Formula, Symmetry, Case, measured, Theory, Result
CdCO3, "Pnma, #62", -, CdCO3 (R-3c): volume = 11.39 Å³/atom (diffraction), PBE, volume 12 Å³ per atom
MgO, Fm-3m, "(001) surface, 8.3 Å film", "bulk MgO (rock salt, Fm-3m): band gap = 7.7 eV", r2SCAN, calculated band gap 4.2 eV
AuMg, "R-3m, #166", -, -, PBEsol, lattice constant a 4.607 Å; lattice constant c 5.640 Å; density 10.63 g/cm³; mean distance to the nearest neighbour 2.820 Å; mean distance from Mg to its 8 nearest neighbours 2.821 Å
ordered Ta0.5Nb0.5STe, "P-6m2, #187", "neutral vacant Te site, 24-atom cell, μi = μi(pure element)", -, LDA, formation energy 1.5 eV
ordered Ta0.5Nb0.5N, "P-6m2, #187", "(11-20) surface, 8.9 Å thick film", -, optB88-vdW, density of states within about 0.2 eV of the Fermi level 0.366 states/eV per atom
ordered AgBr0.25Cl0.25I0.5, "I4mm, #107", -, -, LDA, hole mass (harmonic mean over directions) 0.442 m_e
PdSi, "P4/nmm, #129", -, -, PBE, density of states within about 0.2 eV of the Fermi level 0.252 states/eV per atom; mean Fermi velocity 7.077 10⁵ m/s
Fe2AlB2, "Cmmm, #65", "(100) surface, 4.3 Å thick film", -, PBEsol, mean distance to the nearest neighbour 1.983 Å; distance between the film's outermost nuclei 2.951 Å; shortest distance between two atoms 1.749 Å
MoN, "P6_3/mmc, #194", "neutral vacant N site, in the nitrogen-rich limit, using a cell of 32 atoms", -, PET-MAD-S 1.6 (machine-learned potential), formation energy 1.4 eV
ScAl2InO6, "R3, #146", -, -, PBEsol, formation energy -2.8 eV per atom
ordered Ta0.5Nb0.5Se4, "P422, #89", "(100) surface, 12.0 Å thick film", -, PBE, surface energy 0.1 J/m²
NiAl, R-3m, -, "NiAl (CsCl structure, Pm-3m): band gap = 0 eV (metallic, no gap)", LDA, calculated band gap 0.0 eV
ordered In0.2Ga0.8P, "R3m, #160", -, -, LDA, electron effective mass 0.19 electron masses
InBiPCl, "R3m, #160", -, -, PBE+D3(BJ), lattice constant a 4.068 Å; lattice constant c 22.36 Å; density 6.067 g/cm³; mean distance to the nearest neighbour 2.866 Å; mean spacing of the layers 7.452 Å
YBr, "P-3m1, #164", -, -, LDA, density of states within about 0.4 eV of the Fermi level 0.966 states/eV per atom
ordered Sn0.2Si0.8C, "R3m, #160", -, -, MACE-MPA-0+D3(BJ) (machine-learned potential), elastic constant C44 105.0 GPa; Poisson's ratio (Hill average) 0.236; Vickers hardness (empirical estimate) 19.80 GPa